compound	space group	system	method	remark	result	experiment
Cs₂ScAgCl₆	I4/mmm, tetragonal	-	GGA-PBEsol	-	lattice parameter a 7.297 Å; unit-cell edge length c 10.32 Å; crystal density 3.816 g/cm³; mean nearest-neighbour distance 2.733 Å	-
Ge3Si	R3m	-	DFT-LDA	-	lattice parameter a 3.939 Å; unit-cell edge length c 19.29 Å; crystal density 4.727 g/cm³; mean nearest-neighbour distance 2.399 Å	-
Ni₂AsBr	P4̄m2, tetragonal	-	GGA-PBEsol	-	lattice parameter a 3.265 Å; unit-cell edge length c 6.690 Å; crystal density 6.337 g/cm³; mean nearest-neighbour distance 2.299 Å; minimum distance from Ni to its nearest neighbors 2.260 Å; maximum first-shell bond length around nickel 2.417 Å	-
ordered Cd₀.₅Hg₀.₅BrI	Pmm2, orthorhombic	-	PBE+D3(BJ)	-	lattice parameter a 4.302 Å; unit-cell parameter b 4.311 Å; unit-cell edge length c 11.85 Å; crystal density 5.493 g/cm³; mean nearest-neighbour distance 2.720 Å	-
SbFeO3	R3m	-	DFT-LDA	-	lattice parameter a 5.366 Å; unit-cell edge length c 6.738 Å; crystal density 6.689 g/cm³; mean nearest-neighbour distance 1.927 Å; minimum distance from O to its nearest neighbors 1.886 Å; maximum first-shell bond length around oxygen 2.093 Å	-
AgSbTi2O6	R3	-0.75% biaxial strain in the (0001) plane	GGA-PBE	-	lattice parameter a 5.170 Å; unit-cell edge length c 17.60 Å; crystal density 5.152 g/cm³; mean nearest-neighbour distance 1.982 Å; minimum distance from O to its nearest neighbors 1.863 Å; maximum first-shell bond length around oxygen 2.118 Å	-
MnFe₂Co₄Ni₅	Pmmm, orthorhombic	+1.2% strain applied along the [001] axis	GGA-PBEsol	-	lattice parameter a 3.480 Å; unit-cell parameter b 3.482 Å; unit-cell edge length c 10.50 Å; crystal density 9.084 g/cm³; mean nearest-neighbour distance 2.458 Å; minimum distance from Fe to its nearest neighbors 2.452 Å	-
NbMo	Cmm2, orthorhombic	-	r²SCAN	-	lattice parameter a 3.213 Å; unit-cell parameter b 4.593 Å; unit-cell edge length c 13.58 Å; crystal density 9.385 g/cm³; mean nearest-neighbour distance 2.738 Å; d_min(Mo–any atom) 2.682 Å	-
Ta₂Nb₃TiC₆	Pm, monoclinic	-1.2% strain applied along the [010] axis	r²SCAN	-	lattice parameter a 5.465 Å; unit-cell parameter b 3.114 Å; unit-cell edge length c 7.739 Å; crystal density 9.591 g/cm³; mean nearest-neighbour distance 2.206 Å; minimum distance from Ta to its nearest neighbors 2.205 Å	-
MnSbO₃	R3m, rhombohedral	-1% (0001) biaxial strain	GGA-PBEsol	-	lattice parameter a 5.489 Å; unit-cell edge length c 7.095 Å; crystal density 6.046 g/cm³; mean nearest-neighbour distance 1.962 Å; minimum distance from Sb to its nearest neighbors 2.077 Å; maximum first-shell bond length around antimony 2.077 Å	-
4H-Cu	P63/mmc	-	r²SCAN	-	lattice parameter a 2.526 Å; unit-cell edge length c 8.312 Å; crystal density 9.193 g/cm³; mean nearest-neighbour distance 2.526 Å; d_min(Cu–any atom) 2.526 Å	Cu (Fm-3m): density = 8960 kg/m³ (at STP)
ordered Sr₀.₅Ca₀.₅TiO₃	P4mm, tetragonal	+2.4% (001) biaxial strain	GGA-PBEsol	-	lattice parameter a 3.949 Å; unit-cell edge length c 7.670 Å; crystal density 4.435 g/cm³; ε⊥ (normal to the (001) plane) -2.152 %	-
HfSTe	-	two-dimensional structure	GGA-PBE	-	lattice parameter a 3.753 Å; unit-cell parameter b 6.563 Å; mean nearest-neighbour distance 2.664 Å; separation of the outermost nuclei along the surface normal 3.814 Å	-
Mn₃As₄O₆F₆	I4̄3m, cubic	-	PBE+U	-	lattice parameter a 8.426 Å	-
ScGe2SbTe5	P3m1	-	rev-vdW-DF2	-	lattice parameter a 4.216 Å; unit-cell edge length c 17.03 Å; crystal density 6.018 g/cm³; mean nearest-neighbour distance 2.930 Å	-
ordered Ga₀.₅Al₀.₅As	Cm, monoclinic	-	r²SCAN	-	lattice parameter a 14.89 Å; unit-cell parameter b 4.002 Å; unit-cell edge length c 9.557 Å; crystal density 4.486 g/cm³; mean nearest-neighbour distance 2.452 Å; interaxial angle β in the conventional cell 105.9 °	-
VSnSe2S2	P3m1	-3% uniaxial strain along [1-100]	PBE+D3(BJ)	-	lattice parameter a 3.485 Å; unit-cell edge length c 11.66 Å; crystal density 5.201 g/cm³; mean nearest-neighbour distance 2.494 Å; minimum distance from V to its nearest neighbors 2.367 Å; maximum first-shell bond length around vanadium 2.568 Å	-
ordered InTe₀.₂₅Se₀.₂₅S₀.₅	P3m1, trigonal	+3% (0001) biaxial strain	PBE+D3(BJ)	-	lattice parameter a 4.158 Å; unit-cell edge length c 16.09 Å; crystal density 5.032 g/cm³; mean nearest-neighbour distance 2.676 Å; minimum distance from S to its nearest neighbors 2.608 Å; maximum first-shell bond length around sulfur 2.608 Å	-
Ca₅V₂Bi₆	Pbam, orthorhombic	-	GGA-PBE	-	lattice parameter a 7.579 Å; unit-cell parameter b 23.44 Å; unit-cell edge length c 4.613 Å	-
ordered Ge₀.₃₇₅Si₀.₆₂₅	P3m1, trigonal	-	GGA-PBE	-	lattice parameter a 3.927 Å; unit-cell edge length c 12.97 Å; crystal density 3.434 g/cm³; mean nearest-neighbour distance 2.409 Å; minimum distance from Ge to its nearest neighbors 2.414 Å; maximum first-shell bond length around germanium 2.445 Å	-
ordered Mg₀.₂₅Cd₀.₂₅Zn₀.₅Te	P4̄m2, tetragonal	-	r²SCAN	-	lattice parameter a 4.448 Å; unit-cell edge length c 12.72 Å; crystal density 5.131 g/cm³; mean nearest-neighbour distance 2.702 Å	-
Na₂In₂GeS₆	Cc, monoclinic	-	GGA-PBE	-	lattice parameter a 12.26 Å; unit-cell parameter b 8.049 Å; unit-cell edge length c 12.54 Å; crystal density 3.060 g/cm³; mean nearest-neighbour distance 2.431 Å; interaxial angle β in the conventional cell 108.5 °	a = 12.165, b = 7.821, c = 12.236 Å (single crystal, 293 K, single-crystal X-ray diffraction, on the paper's own axes), density = 3.255 g/cm³ (monoclinic, from X-ray cell)
Pd2Ni2GeSi3	Pm	-	GGA-PBE	-	lattice parameter a 5.566 Å; unit-cell parameter b 3.381 Å; unit-cell edge length c 5.988 Å; crystal density 7.178 g/cm³; mean nearest-neighbour distance 2.381 Å; interaxial angle β in the conventional cell 90.22 °	-
ordered SrZr₀.₅Ti₀.₅O₃	P4/mmm, tetragonal	-	GGA-PBEsol	-	lattice parameter a 5.661 Å; unit-cell edge length c 4.035 Å; crystal density 5.270 g/cm³; mean nearest-neighbour distance 2.142 Å; d_min(Ti–any atom) 1.942 Å	-
ordered RbCl₀.₈I₀.₂	P4/mmm, tetragonal	external pressure of 0.5 GPa	GGA-PBE	-	lattice parameter a 9.536 Å; unit-cell edge length c 4.166 Å; crystal density 3.051 g/cm³; mean nearest-neighbour distance 3.357 Å; minimum distance from Cl to its nearest neighbors 3.290 Å; maximum first-shell bond length around chlorine 4.166 Å	-
InGa₃Al₂As₆	Cm, monoclinic	-	GGA-PBE	-	lattice parameter a 21.36 Å; unit-cell parameter b 4.115 Å; unit-cell edge length c 7.125 Å; crystal density 4.654 g/cm³; mean nearest-neighbour distance 2.494 Å; interaxial angle β in the conventional cell 109.4 °	-
hexagonal iron monoselenide	-	+1.5% (0001) biaxial strain	GGA-PBE	-	lattice parameter a 3.885 Å; unit-cell edge length c 4.981 Å; crystal density 6.879 g/cm³; mean nearest-neighbour distance 2.528 Å; minimum distance from Fe to its nearest neighbors 2.490 Å; maximum first-shell bond length around iron 2.565 Å	unstrained FeSe (NiAs type, P63/mmc): a = 3.61, c = 5.87 Å; unstrained FeSe (hexagonal, P63/mmc): density = 6.7 g/cm³ (298 K)
Zn₂BiNbN₄	Pm, monoclinic	+0.75% (010) biaxial strain	GGA-PBEsol	-	lattice parameter a 5.370 Å; unit-cell parameter b 3.167 Å; unit-cell edge length c 6.235 Å; crystal density 7.654 g/cm³; mean nearest-neighbour distance 2.009 Å; minimum distance from N to its nearest neighbors 1.812 Å	-
NaMn₇O₇F	P3m1, trigonal	-1.6% strain applied along the [0001] axis	GGA-PBE	not the ground state	lattice parameter a 3.474 Å; unit-cell edge length c 21.49 Å; crystal density 3.982 g/cm³; mean nearest-neighbour distance 2.077 Å; minimum distance from Mn to its nearest neighbors 2.055 Å; maximum first-shell bond length around manganese 2.131 Å	-
Ge2Bi2Te5	Cm	+1% biaxial strain in the (100) plane	GGA-PBE	-	lattice parameter a 13.91 Å; unit-cell parameter b 6.276 Å; unit-cell edge length c 9.857 Å; crystal density 6.471 g/cm³; mean nearest-neighbour distance 2.881 Å; minimum distance from Te to its nearest neighbors 2.747 Å	unstrained Ge2Bi2Te5 (trigonal, P-3m1): density = 7.28 g/cm³ (87 K, calculated from lattice parameters)
GaAl5P3Sb3	Cm	-	DFT-LDA	-	lattice parameter a 21.18 Å; unit-cell parameter b 4.085 Å; unit-cell edge length c 7.102 Å; crystal density 3.797 g/cm³; mean nearest-neighbour distance 2.433 Å; interaxial angle β in the conventional cell 109.3 °	-
W₂MoSi₆	C222, orthorhombic	+1% (100) biaxial strain	GGA-PBEsol	-	lattice parameter a 4.553 Å; unit-cell parameter b 8.013 Å; unit-cell edge length c 6.659 Å; crystal density 8.641 g/cm³; mean nearest-neighbour distance 2.574 Å; minimum distance from Mo to its nearest neighbors 2.582 Å	-